Q: What does r2SCAN give for Pt2 Sb1 Sn1 Sr1 (space group P21/m)?
A: The D(EF) is 0.40 per eV per atom.

Task: estimate the r²SCAN+rVV10 result for NiPSe3 (space group C2/m).
Answer: elastic constant C11 132 GPa, elastic constant C12 33.9 GPa, elastic constant C13 7.1 GPa, elastic constant C22 132 GPa, elastic constant C23 7.8 GPa and elastic constant C33 35.1 GPa

Task: estimate the r2SCAN result for Co1 Ga1 Mn2 N1 (space group C2/m).
Answer: mean Bader basin volume V_Bader of Mn 10.8 Å3, mean Bader basin volume V_Bader of Co 11.6 Å3, mean Bader basin volume V_Bader of Ga 16.7 Å3 and mean Bader basin volume V_Bader of N 8.9 Å3

As measured, BaNi2P2 (I4/mmm) has a band gap of 0 eV (a metal, no gap).
Task: estimate the HSE06 result for BaNi2P2 (space group I4/mmm).
Answer: calculated bandgap 0.00 eV

Task: estimate the r²SCAN+rVV10 result for H3 S2 Tl1 (space group P-1).
Answer: calculated bandgap 2.49 eV

Q: What does r²SCAN+rVV10 give for vanadocene (C10H10V)?
A: The electron occupation of the 3d subshell per vanadium atom is 3.7, the VBM-referenced center of mass of the occupied V 3d partial DOS is -0.71 eV, the electron occupation of the 2p subshell per carbon atom is 3.1, the VBM-referenced center of mass of the occupied C 2p partial DOS is -5.88 eV, the electron occupation of the 1s subshell per hydrogen atom is 0.7 and the VBM-referenced center of mass of the occupied H 1s partial DOS is -7.35 eV.

Task: estimate the r2SCAN result for Pt6 Rh1 Zn1 (space group P4/mmm).
Answer: net magnetization 0.27 μ_B/atom

Task: estimate the r²SCAN+U result for Ag1 K3 O9 Pu2 (space group P-3m1).
Answer: electron occupation of the 5f subshell per plutonium atom 4.7, VBM-referenced center of mass of the occupied Pu 5f partial DOS -2.56 eV, electron occupation of the 2p subshell per oxygen atom 4.6 and VBM-referenced center of mass of the occupied O 2p partial DOS -2.76 eV

Task: estimate the r2SCAN result for Ga3 Rh1 Ru2 Zr3 (space group P-62m).
Answer: D(EF) 0.67 per eV per atom

Task: estimate the r2SCAN result for Al1 Co2 Pr2 (space group C2/c) (remark: metallic, and in good metals electrons carry most of the heat).
Answer: bulk modulus divided by modulus of rigidity 2.71, longitudinal sound velocity 3.79 km/s, transverse speed of sound 1.88 km/s, Debye sound velocity vD 2.11 km/s, Debye temp. 229 K and glass limit of κ_lat 0.56 W/(m·K)

Q: What does r2SCAN give for AgBiPtS3 (space group P212121)?
A: The calculated smallest direct gap including spin–orbit coupling (SOC) is 0.68 eV.

Task: estimate the r2SCAN result for Ge1 La1 Ni2 P1 (space group P4/nmm).
Answer: K0 134 GPa

Q: What does r²SCAN+U+rVV10 give for Cs4Mn3SnBr12 (space group Im-3m)?
A: The mean Bader basin volume V_Bader of Cs is 38.6 Å3, the mean Bader basin volume V_Bader of Mn is 12.3 Å3, the mean Bader basin volume V_Bader of Sn is 21.1 Å3 and the mean Bader basin volume V_Bader of Br is 37.0 Å3.

Q: What does r2SCAN give for Mn1 Ru1 Sb1 Ti1 (space group F-43m)?
A: The average QTAIM charge of Ti is 1.35 e, the average QTAIM charge of Mn is -0.15 e, the average QTAIM charge of Ru is -1.10 e and the average QTAIM charge of Sb is -0.10 e.

Task: estimate the HSE06 result for natisite-type Li2TiGeO5.
Answer: calculated Eg (direct) 5.84 eV and calculated energy gap including spin-orbit interaction 5.55 eV

Task: estimate the r²SCAN+rVV10 shifted to the HSE06 gap result for Ag1 Na1 Np1 Se3 (space group Cmcm).
Answer: refractive index na at 589 nm 3.33, nb(589 nm) 2.93 and index of refraction along c at a wavelength of 589 nm 3.52

Q: What does r²SCAN + spin-orbit coupling give for KSr2GaO4 (space group Cmcm)?
A: The magnitude of the valence-band spin splitting is 0.00 meV, the valence-band spin-splitting coefficient α is 0.00 eV Å, the conduction band spin-splitting energy is 0.00 meV and the linear spin-splitting coefficient of the conduction band is 0.00 eV Å.

Task: estimate the r²SCAN+rVV10 result for Bi3 Y5 (space group P63/mcm).
Answer: total spin magnetic moment with spin-orbit coupling 1.33 μB per formula unit

Task: estimate the r2SCAN result for Cu6 Eu2 P5 (space group I4/mmm).
Answer: calculated bandgap 0.00 eV

Task: estimate the r2SCAN result for aluminum tetraoxycarbide (space group Cmc21).
Answer: electron occupation of the 3p subshell per aluminum atom 0.9, VBM-referenced center of mass of the occupied Al 3p partial DOS -4.06 eV, electron occupation of the 2p subshell per carbon atom 4.1, VBM-referenced center of mass of the occupied C 2p partial DOS -0.48 eV, electron occupation of the 2p subshell per oxygen atom 5.2 and VBM-referenced center of mass of the occupied O 2p partial DOS -3.49 eV

Task: estimate the r2SCAN result for Cu2 Ir1 Ni1 (space group P4mm).
Answer: mean Bader basin volume V_Bader of Ni 10.4 Å3, mean Bader basin volume V_Bader of Ir 15.7 Å3 and mean Bader basin volume V_Bader of Cu 11.1 Å3

Q: What does r²SCAN+U give for LiCoF4 (space group P21/c)?
A: The net magnetization is 0.00 μ_B/atom.

Q: What does r2SCAN give for B2 Co5 Sc2 Zn1 (space group P4/mbm)?
A: The shortest Co–B distance is 2.05 Å, the shortest Sc–B distance is 2.49 Å and the shortest Co–Zn distance is 2.50 Å.

Q: What does r²SCAN shifted to the HSE06 gap give for lithium yttrium molybdate (space group P-1)?
A: The optical absorption edge at 1 μm⁻¹ (direct transitions only) is 4.78 eV, the calculated E_onset − Eg is 0.08 eV, the optical absorption edge at 10 μm⁻¹ (direct transitions only) is 5.03 eV, the direct absorption coefficient at 589 nm is 0.00 per μm and the photovoltaic efficiency limit of a 0.5 μm film from direct optical transitions is 0.0 %.